First-principles data

zinc germanium nitride in R-3m, neutral Ge vacancy, 28-atom cell / DFT-PBEsol (remark: doubtful: the moment doesn't fit the electron count, so bands are partly filled on this k-mesh) / calculated largest gap near E_F: 1.454 eV / calculated highest occupied to lowest unoccupied eigenvalue gap: 0.000 eV [lab value: undoped ZnGeN2 (Pna21): band gap 3.2 eV (powder, diffuse reflectance at room temperature)]
α-quartz GeO2 in P3221, (0001) surface, 7.7 Å film / DFT-HSE06 / calculated minimum vertical band gap: 4.267 eV [lab value: bulk GeO2 (hexagonal, quartz type, P3121): band gap 6.6 eV]